Q: What does mBJ+SOC give for double perovskite MgPb2TeO6 in Fm-3m, #225?
A: The theoretical band gap is 3.9 eV.

Q: What does RPBE give for CoCuAl2 in Cmme (+3% biaxial strain in the (001) plane, other dimensions held)?
A: The density of states within about 0.2 eV of the Fermi level is 0.138 states/eV per atom.

Task: estimate the LDA result for SnPbZrTiO6 in Imm2, #44.
Answer: theoretical band gap 1.6 eV

Q: What does PBEsol give for YScN2 in I41/amd, #141?
A: The shear modulus (Hill average) is 137.3 GPa, the Young's modulus (Hill average) is 331.1 GPa, the elastic constant C11 is 369.2 GPa, the elastic constant C12 is 89.74 GPa, the elastic constant C13 is 95.28 GPa and the elastic constant C33 is 390.1 GPa.

Task: estimate the PET-OMAD-S (machine-learned potential) result for MgNb3 in Fm-3m.
Answer: energy relative to the Pm-3n structure 1.160 meV/atom

When ZrSiO4 (I41/amd) is measured, the volume is 10.97 Å³/atom (diffraction).
Task: estimate the LDA result for ZrSiO4 in Cmmm.
Answer: volume 10 Å³/atom

Task: estimate the HSE06@PBE result for CdSnO2 in P4mm, #99 (in the ZnSnO2 lattice).
Answer: theoretical band gap 1.0 eV

Q: What does PBEsol give for HfZr3O8 in Amm2 (+5.4% shear strain between [001] and [010])?
A: The energy relative to the unstrained cell is 3.214 meV/atom and the shear stress is 1.624 GPa.

Task: estimate the PBEsol result for YSc6InN8 in C2/m.
Answer: formation energy -1.7 eV/atom

Q: What does PBE give for PtNiCu6 in P4/mmm, #123 (remark: without LO-TO splitting)?
A: The highest zone-center phonon is 241 cm-1.

Task: estimate the LAK result for Nb2CGe in P63/mmc, #194 (in the Nb2CSn lattice).
Answer: density of states within about 0.2 eV of the Fermi level 0.428 states/eV per atom

Task: estimate the PBE result for Zr2Ni2In in P4/mbm, #127.
Answer: lattice constant a 7.212 Å and lattice constant c 3.336 Å